orthorhombic Ga3InNAs3 [Pmm2] was studied in PET-OMat-S (machine-learned potential), where its VRH shear modulus G equals 36.49 GPa, its Young's modulus E in the Hill approximation equals 93.05 GPa, its Poisson's ratio from the Hill-averaged bulk and shear moduli equals 0.275, its Vickers hardness (empirical model) equals 5.510 GPa, its longitudinal sound velocity v_l (polycrystalline) equals 4.649 km s⁻¹ and its polycrystalline transverse sound velocity equals 2.590 km s⁻¹.
Within MACE-MPA-0+D3(BJ) (machine-learned potential), orthorhombic Rb2Cu2SSe [Amm2] is found to have a VRH shear modulus G of 8.20 GPa, a Young's modulus E in the Hill approximation of 21.54 GPa, a Poisson's ratio from the Hill-averaged bulk and shear moduli of 0.314, a longitudinal sound velocity v_l (polycrystalline) of 2.845 km s⁻¹, a polycrystalline transverse sound velocity of 1.483 km s⁻¹ and a Debye characteristic temperature from elastic data of 158.4 K.
Within MACE-MPA-0+D3(BJ) (machine-learned potential), triclinic AlZn2SbSO5 [P1] is found to have a VRH shear modulus G of 58.56 GPa, a Young's modulus E in the Hill approximation of 153.5 GPa, a Poisson's ratio from the Hill-averaged bulk and shear moduli of 0.311, a longitudinal sound velocity v_l (polycrystalline) of 6.259 km s⁻¹, a polycrystalline transverse sound velocity of 3.278 km s⁻¹ and a Debye characteristic temperature from elastic data of 477.7 K.
cubic Ca3SiO5 [P-43m] was studied in MACE-MPA-0 (machine-learned potential), where its VRH shear modulus G equals 40.16 GPa, its Young's modulus E in the Hill approximation equals 106.3 GPa, its C11 equals 137.5 GPa, its C12 equals 81.92 GPa, its C44 equals 51.43 GPa and its Poisson's ratio from the Hill-averaged bulk and shear moduli equals 0.324. Measurements on Ca3SiO5 (phase not stated) find a Young's modulus of 135 GPa.
tetragonal YSc2InN4 [P4mm] was studied in PET-OMAD-S+D3(BJ) (machine-learned potential), where its VRH shear modulus G equals 128.2 GPa, its Young's modulus E in the Hill approximation equals 314.7 GPa, its C11 equals 385.9 GPa, its C12 equals 91.14 GPa, its C13 equals 108.6 GPa and its C33 equals 340.2 GPa.
monoclinic In2SbP [Cm] was studied in PET-MAD-S 1.6 (machine-learned potential), where its VRH shear modulus G equals 24.37 GPa, its Young's modulus E in the Hill approximation equals 63.26 GPa, its maximum phonon frequency at Γ (simulation cell) equals 299.1 cm^-1, its InSb–InP mixing energy (P63mc endmembers as reference) equals 55.05 meV/atom, its Poisson's ratio from the Hill-averaged bulk and shear moduli equals 0.298 and its Vickers hardness (empirical model) equals 3.680 GPa.
orthorhombic ZrPt5 [Cmmm] was studied in SevenNet-0 (machine-learned potential), where its VRH shear modulus G equals 34.22 GPa, its Young's modulus E in the Hill approximation equals 97.22 GPa, its Poisson's ratio from the Hill-averaged bulk and shear moduli equals 0.420, its longitudinal sound velocity v_l (polycrystalline) equals 3.726 km s⁻¹, its polycrystalline transverse sound velocity equals 1.380 km s⁻¹ and its Debye characteristic temperature from elastic data equals 183.5 K.
Within MACE-MPA-0 (machine-learned potential), rhombohedral RbB2NbO6 [R-3] (remark: doubtful) is found to have a VRH shear modulus G of 34.61 GPa, a Young's modulus E in the Hill approximation of 86.56 GPa, a C11 of 235.3 GPa, a C12 of 76.73 GPa, a C13 of 16.09 GPa and a C33 of 37.91 GPa.
Sc5SbP4 [Immm] was studied in MACE-MPA-0 (machine-learned potential), where its VRH shear modulus G equals 57.35 GPa, its Young's modulus E in the Hill approximation equals 141.6 GPa, its Poisson's ratio from the Hill-averaged bulk and shear moduli equals 0.235, its longitudinal sound velocity v_l (polycrystalline) equals 6.521 km s⁻¹, its polycrystalline transverse sound velocity equals 3.838 km s⁻¹ and its Debye characteristic temperature from elastic data equals 466.0 K.
Within PET-MAD-S 1.6 (machine-learned potential), tetragonal LaRuIn5 [P4/mmm] is found to have a VRH shear modulus G of 43.45 GPa, a Young's modulus E in the Hill approximation of 107.1 GPa, a C11 of 131.3 GPa, a C12 of 25.28 GPa, a C13 of 43.06 GPa and a C33 of 115.9 GPa.
monoclinic MgNb2O2F8 [C2/m] was studied in HSE06+D3(BJ), where its VRH shear modulus G equals 10.76 GPa, its Young's modulus E in the Hill approximation equals 28.15 GPa, its maximum phonon frequency at Γ (simulation cell) equals 1075 cm^-1 and its Poisson's ratio from the Hill-averaged bulk and shear moduli equals 0.307.
Within PET-OMat-S (machine-learned potential), rhombohedral PtAl4 [R-3m] is found to have a VRH shear modulus G of 21.81 GPa, a Young's modulus E in the Hill approximation of 60.82 GPa, a C11 of 102.8 GPa, a C12 of 78.21 GPa, a C13 of 86.45 GPa and a C33 of 200.4 GPa.
Within DFT (PBEsol), cubic TaMnIrAl [F-43m] is found to have a VRH shear modulus G of 130.5 GPa, a Young's modulus E in the Hill approximation of 334.3 GPa, a C11 of 422.9 GPa, a C12 of 170.6 GPa, a C44 of 133.4 GPa and a Poisson's ratio from the Hill-averaged bulk and shear moduli of 0.281.
Within PET-MAD-S 1.6 (machine-learned potential), orthorhombic Ag4Zn [Immm] is found to have a VRH shear modulus G of 25.80 GPa, a Young's modulus E in the Hill approximation of 70.43 GPa, a Poisson's ratio from the Hill-averaged bulk and shear moduli of 0.365, a longitudinal sound velocity v_l (polycrystalline) of 3.508 km s⁻¹, a polycrystalline transverse sound velocity of 1.617 km s⁻¹ and a Debye characteristic temperature from elastic data of 212.1 K.
Within PET-OMAD-S (machine-learned potential), tetragonal CuIn2AsS2 [I-4m2] is found to have a VRH shear modulus G of 23.05 GPa, a Young's modulus E in the Hill approximation of 61.78 GPa, a C11 of 110.7 GPa, a C12 of 35.07 GPa, a C13 of 54.03 GPa and a C33 of 75.09 GPa.
Within MACE-MPA-0 (machine-learned potential), trigonal BaCdO2 [P3121] is found to have a VRH shear modulus G of 14.65 GPa, a Young's modulus E in the Hill approximation of 40.97 GPa, a C11 of 94.83 GPa, a C12 of 70.72 GPa, a C13 of 47.96 GPa and a C33 of 86.13 GPa.
Within PET-MAD-S 1.6+D3(BJ) (machine-learned potential), cubic MgTiF6 [Fm-3m] is found to have a VRH shear modulus G of 44.61 GPa, a Young's modulus E in the Hill approximation of 113.5 GPa, a C11 of 214.5 GPa, a C12 of 17.38 GPa, a C44 of 24.53 GPa and a Poisson's ratio from the Hill-averaged bulk and shear moduli of 0.272.
rhombohedral In7PAs5Sb [R3m] was studied in DFT (PBEsol), where its VRH shear modulus G equals 25.33 GPa, its Young's modulus E in the Hill approximation equals 65.79 GPa, its C11 equals 92.82 GPa, its C12 equals 38.07 GPa, its C13 equals 31.68 GPa and its C33 equals 101.2 GPa.
CdHgZn2S4 [R3m] was studied in MACE-MPA-0 (machine-learned potential), where its VRH shear modulus G equals 21.54 GPa, its Young's modulus E in the Hill approximation equals 57.38 GPa, its C11 equals 88.89 GPa, its C12 equals 39.94 GPa, its C13 equals 36.37 GPa and its C33 equals 110.5 GPa.
Within PET-MAD-S 1.6 (machine-learned potential), MgCdGe2P4 [I-4] is found to have a VRH shear modulus G of 33.42 GPa, a Young's modulus E in the Hill approximation of 86.22 GPa, a C11 of 104.3 GPa, a C12 of 53.24 GPa, a C13 of 54.56 GPa and a C33 of 84.82 GPa.
cubic BaF2 (starting from the C2/m structure) was studied in r2SCAN meta-GGA, where its VRH shear modulus G equals 25.80 GPa, its Young's modulus E in the Hill approximation equals 67.97 GPa, its C11 equals 95.12 GPa, its C12 equals 45.52 GPa and its C44 equals 26.48 GPa. In the lab, it shows a shear modulus of 25.5 GPa, a Young's modulus of 65.3 GPa (single crystal, in the (111) plane, from single-crystal elastic compliances), a C11 of 90.7 GPa (frankdicksonite, single crystal, 298 K), a C12 of 41.57 GPa (single crystal, 298 K) and a C44 of 25.67 GPa (298 K, ultrasonic pulse superposition).
Within SevenNet-0 (machine-learned potential), orthorhombic Fe3Se [Cmcm] (remark: doubtful: it relaxed to a cell whose proportions differ from the given one's by over 8%) is found to have a VRH shear modulus G of 27.84 GPa, a Young's modulus E in the Hill approximation of 76.79 GPa, a Poisson's ratio from the Hill-averaged bulk and shear moduli of 0.379, a longitudinal sound velocity v_l (polycrystalline) of 4.426 km s⁻¹, a polycrystalline transverse sound velocity of 1.952 km s⁻¹ and a Debye characteristic temperature from elastic data of 272.2 K.
Within PET-OMAD-S (machine-learned potential), monoclinic Cu2Au3Sn [C2/m] is found to have a VRH shear modulus G of 13.87 GPa, a Young's modulus E in the Hill approximation of 40.00 GPa, a maximum phonon frequency at Γ (simulation cell) of 168.4 cm^-1, a Cu5Sn–Au5Sn mixing energy (C2/m endmembers as reference) of -9.013 meV/atom, a Poisson's ratio from the Hill-averaged bulk and shear moduli of 0.442 and a longitudinal sound velocity v_l (polycrystalline) of 3.048 km s⁻¹.
Within PET-OMat-S (machine-learned potential), Ca2Au3Ga [Cm] is found to have a VRH shear modulus G of 19.13 GPa, a Young's modulus E in the Hill approximation of 52.02 GPa, a Poisson's ratio from the Hill-averaged bulk and shear moduli of 0.360, a longitudinal sound velocity v_l (polycrystalline) of 3.089 km s⁻¹, a polycrystalline transverse sound velocity of 1.446 km s⁻¹ and a Debye characteristic temperature from elastic data of 171.9 K.